Computed values

With DFT-LDA, we obtain for the (001) surface of Ni2B in Pnma (12.5 Å film) (remark: doubtful: it includes the strain energy of another functional's geometry) a γ_surf of 2.62 J/m^2.
With HSE06 hybrid DFT, we obtain for hafnon (hafnium silicate) a theoretical widest band gap in the vicinity of the Fermi level of 7.226 eV and a theoretical HOMO-LUMO gap of 7.226 eV. In the lab, HfSiO4 (amorphous) shows a band gap of 6.0 eV.
With MACE-MPA-0 (machine-learned potential), we obtain for MnCo5Ga4 in P4/mmm an enthalpy of formation of -0.26 eV/atom.
With r2SCAN meta-GGA, we obtain for SnTi3O7 in P21/m an a of 6.562 angstrom, a unit cell dimension b of 3.780 angstrom and a c of 10.75 angstrom.
Calculations on ScAsS4 in I-4 with M05 yield a theoretical band gap Eg of 3.19 eV.
Calculations on Co4CuAg5Al4 in P-1 with r2SCAN meta-GGA yield a DOS near EF (about ±0.4 eV) of 0.622 states/eV per atom.
With DFT (PBEsol), we obtain for a (010) surface slab of Sr5Si4 (approx. thickness 7 Å, La instead of the outermost Sr) an average nearest-neighbor distance ⟨dNN⟩ of 2.804 angstrom, a vertical distance between the top and bottom atoms of 4.723 angstrom and a distance from a substituent to the closest unsubstituted atom of the slab of 2.972 angstrom.
With PBEsol+DMFT, we obtain for a neutral vacancy on the Cu sublattice (V_Cu) in H6Cu3NiO6Cl2 in R-3m (36-atom simulation cell) a max. long-lived d moment (PM state) of 1.015 Bohr magnetons and a highest instantaneous on-site magnetic moment of the d electrons of 1.331 Bohr magnetons.
With BEEF-vdW, we obtain for Ca2CdSb2 in Pnma (remark: doubtful: it includes the strain energy of another functional's geometry) an enthalpy of formation of -0.77 eV/atom.
Calculations on B2 SmTl with DFT (PBEsol) yield a DOS near EF (about ±0.4 eV) of 4.207 states/eV per atom, a DOS spin polarization near EF of 85.92 % and a maximum spin magnetic moment on a single atom of 5.730 Bohr magnetons.
Calculations on the (010) surface of PuCoC2 in Amm2 (11.2 Å film) with DFT (PBEsol) (remark: doubtful) yield a γ_surf of 2.55 J/m^2.
Calculations on the (100) surface of CdHg4STe4 in Imm2 (4.5 Å thick film) with r2SCAN meta-GGA yield an average nearest-neighbor distance ⟨dNN⟩ of 2.660 angstrom, a separation of the film's two opposite outermost atomic planes of 3.230 angstrom and a shortest interatomic distance of 2.467 angstrom.
Calculations on a Fe dopant on a Ga site (Fe_Ga) in ScGa2AlN4 in Cmmm (1 out of 8) with DFT (PBEsol) yield a cell spin magnetic moment of 1 Bohr magnetons and a maximum spin magnetic moment on a single atom of 0.952 Bohr magnetons.
With DFT-LDA, we obtain for a (110) surface slab of Sr4RhAg2 (thickness ≈ 13 Å, indices referred to the ordered cell, Ba substituted for the outermost Sr) a DOS near EF (about ±0.2 eV) of 0.659 states/eV per atom.
With r²SCAN+D3(BJ), we obtain for a freestanding sheet of Mo3S3SeTe2 in Cm (2-layer) (remark: doubtful) an EA of 3.57 eV.
Calculations on Sc3Ni2Ga in P4/mmm with r²SCAN+rVV10 yield a DOS near EF (about ±0.2 eV) of 0.605 states/eV per atom.
With optB88-vdW, we obtain for a (110) surface slab of Ba2SrZn (thickness ≈ 8 Å) a DOS near EF (about ±0.2 eV) of 1.089 states/eV per atom.
With r²SCAN+D3(BJ), we obtain for Hf3ZrSSe7 in P3m1 an a of 3.744 angstrom and a c of 24.64 angstrom.
With HSE06 hybrid DFT, we obtain for the (110) surface of Cs5AuBr4 in I4/mmm (14.4 Å thick film) a theoretical band gap Eg of 3.52 eV.
Calculations on Au3Ag in Cmmm with r2SCAN meta-GGA (remark: doubtful) yield a DOS near EF (about ±0.4 eV) of 0.254 states/eV per atom.
With r2SCAN meta-GGA, we obtain for the (11-20) surface of LaNiO3 in R-3c (8.1 Å film) a theoretical band gap Eg of 0.00 eV. In experiments on bulk LaNiO3 (R-3c), the band gap is 0 eV (a metal, no gap).
With DFT (PBEsol), we obtain for the (10-10) surface of Li3CeSb2 in P-3m1 (7.9 Å film) an E_vac − EF of 3.43 eV.
With SevenNet-0 (machine-learned potential), we obtain for Mg5Pd4In4 in I4/m an enthalpy of formation of -0.46 eV/atom.
Calculations on Sr2PdIn2Sn4 in I4/mmm with r²SCAN+rVV10 yield a DOS near EF (about ±0.4 eV) of 0.460 states/eV per atom.